First-principles data

CsCu3O2 [P-3m1] was studied in hybrid DFT (HSE06), where its atomic volume equals 22.5 Å^3/atom. Measurements on it find a volume of 21.65 Å³/atom (diffraction).

AlB2-type MoB2 was studied in DFT-PBE, where its atomic volume equals 8.8 Å^3/atom. As measured, MoB2 (P6/mmm) has a volume of 8.14 Å³/atom (diffraction).